formula & space group & method & volume [Å³ per atom] & measured \\
\hline
Rb3Co2F9 & P63/mmc & PBE+U & 17 & - \\
fluorite-type CoSi$_{2}$ & Fm$\bar{3}$m & DFT-PBE & 13 & volume = 12.87 Å³/atom (diffraction) \\